According to PBE, NaBiS2 (No. 166) has a volume per atom of 24.5 Å3/atom.

At the r2SCAN level, Nb2Si3C5 (No. 44) shows a volume per atom of 11.9 Å3/atom.

At the PBEsol level, Ca3NAs (No. 62) shows a volume per atom of 20.9 Å3/atom. Experimentally, it has a volume of 21.45 Å³/atom (diffraction).

At the r2SCAN+D3(BJ) level, NbW2S6 (No. 8) shows a volume per atom of 18.3 Å3/atom.